Simulation summary

formula, symmetry, case, functional, remark, result, experimental value
PbTaNO2, P4mm, -, WC, -, hole effective mass (harmonic mean over directions) 0.322 m0, -
orthorhombic CoFe₃PdNi₃, "Imm2, No. 44", -, PBEsol, -, "near-Fermi-level density of states (DOS, window half-width ≈ 0.2 eV) 0.651 states/eV per atom; spin polarization ratio near the Fermi energy -53.71 %; largest single-site spin moment (m_max) 2.757 μB", -
tetragonal PbMoF₆, "I4/m, No. 87", -, LDA, doubtful: it includes the strain energy of another functional's geometry, formation energy -2.51 eV atom⁻¹, -
Sc4In3N7, I4/mmm, I4/mmm order with 38% unlike pairs, HSE06, -, ρ 6.214 g/cm^3; average nearest-neighbor distance 2.238 Å; lattice parameter along the a axis 3.224 Å; cell length c 32.01 Å, -
tetragonal Rb₂Sc₂Bi₂Se, "I4/mmm, No. 139", -, optB88-vdW, -, calculated band-gap energy 0.00 eV, -
monoclinic SnIBr₂, "C2/m, No. 12", -2% biaxial strain in the (001) plane, HSE06+D3, -, maximum first-shell bond length around bromine 2.468 Å, -
rhombohedral LiTaS₃, "R3c, No. 161", -, PBEsol, -, ρ 5.098 g/cm^3; average nearest-neighbor distance 2.384 Å; lattice parameter along the a axis 6.226 Å; cell length c 16.54 Å; mean S-site bond distance (CN = 4) 2.487 Å, -
rhombohedral NiMn₂TiO₆, "R3, No. 146", -, PET-OMat-S (machine-learned potential), -, frequency of the lowest Γ-point optical mode (negative values denote imaginary frequencies) 158.5 cm⁻¹, -
monoclinic SbCl₅, "P2₁/c, No. 14", -, HISS, -, calculated smallest valence-to-conduction band gap at the same k-point 3.613 eV; hole effective mass (harmonic mean over directions) 2.205 m0, -
stishovite (SiO₂), -, -, LDA, -, calculated band-gap energy 5.39 eV, "optical gap 8.75 eV (single crystal, 290 K, optical absorption threshold)"
rhombohedral NaIrF₆, "R-3m, No. 166", -, LDA, doubtful: it includes the strain energy of another functional's geometry, formation energy -1.96 eV atom⁻¹, -
Ta2O5, Pnma, -, BEEF-vdW, -, photon energy at which the absorption coefficient reaches 10 μm⁻¹ 3.785 eV; spectral reflectance at 589 nm 16.11 %; real part of the complex refractive index at 589 nm 2.341; optical constant k at λ = 589 nm 0.000; real part of the complex refractive index at 193 nm 2.011; optical constant k at λ = 193 nm 1.207, Ta2O5 (phase not stated): refractive index 2.28 (at 400 nm)